First-principles data

magnesium mercury zinc sulfide (Mg2Hg2ZnS5) (R3m); HLE17; hole conductivity effective mass (directional harmonic mean) 0.550 m_e
double perovskite Cs2NaInBr6; TM; atomic volume 33.5 A^3/atom
rock-salt NaBr, uniaxially strained by -1% along [110]; DFT (PBEsol); calculated direct gap E_g,dir 4.059 eV; vs experiment: unstrained NaBr (Fm-3m): band gap 7.1 eV
CdHgZn2TeSe3 (Cm); hybrid DFT (HSE06); highest zone-center phonon frequency of the computed cell 205.6 cm⁻¹; energy relative to the composition-weighted average of CdHgZn2Te4 and CdHgZn2Se4 in their Cm forms 2.626 meV per atom
intermetallic Sc2ZrIn (P4/mmm), biaxially strained by -1% in the (001) plane; mBEEF; density of states N(E) averaged over approximately E_F ± 0.2 eV 0.877 states/eV per atom; Fermi velocity averaged over the Fermi surface 2.993 10⁵ m/s; elastic strain energy 1.192 meV per atom; mean biaxial stress (tension positive) -0.613 GPa
hexagonal InN, [1-100]–[0001] shear strain: +1.5%; hybrid DFT (HSE06); calculated direct gap E_g,dir 0.673 eV; vs experiment: unstrained InN (P63mc): band gap 0.7 eV (photoluminescence)
HfSiCSn (R3m), lattice fixed to that of GeSiCSn; hybrid DFT (HSE06) (remark: without LO-TO splitting); highest Γ-point phonon frequency 740 cm⁻¹
CsRbLiRhBr6 (P3m1), biaxially strained by +1.5% in the (11-20) plane; DFT (PBEsol); atomic volume 30.6 A^3/atom